First-principles data

| Formula | Space group | Case | Functional | Result | experiment |
|---|---|---|---|---|---|
| rock-salt yttrium mononitride | #225 | (110) plane strained biaxially by +0.8% | revM06 | theoretical smallest direct gap 3.258 eV; energy relative to the unstrained cell 2.142 meV/atom; mean in-plane stress, positive in tension 3.104 GPa | unstrained YN (Fm-3m): smallest direct gap = 1.45 eV (powder, optical absorption edge) |
| Fe2Pr2O3Se2 | #139 | (001) plane strained biaxially by -1.5% | DFT-HSE06 | largest spin moment on one atom 3.256 μB | - |
| FeBr4 | #121 | - | r²SCAN+rVV10 | density of states within about 0.2 eV of the Fermi level 0.803 states/eV per atom; spin polarisation near the Fermi level 95.86 %; largest spin moment on one atom 3.547 μB | - |
| Zn2Mg2CaSrGe4 | #21 | +2% strain along [001], no Poisson relaxation | PET-OMAD-S (machine-learned potential) | energy relative to the unstrained cell 2.066 meV/atom; uniaxial stress, positive in tension 1.521 GPa | - |
| InGeTe2 | #123 | - | DFT-r2SCAN | density of states within about 0.2 eV of the Fermi level 0.474 states/eV per atom; mean Fermi velocity 5.699 10⁵ m/s | - |
| Mg4CaBaP4 | #67 | - | DFT-r2SCAN | mean electron mass 0.31 electron masses | - |
| InNi4La2Si3 | #115 | -1.5% uniaxial deformation along [100] | DFT-r2SCAN | volume 17 Å³ per atom | - |
| GeSi5C6 | P-4m2 | - | DFT-PBEsol | energy of formation -0.2 eV per atom | - |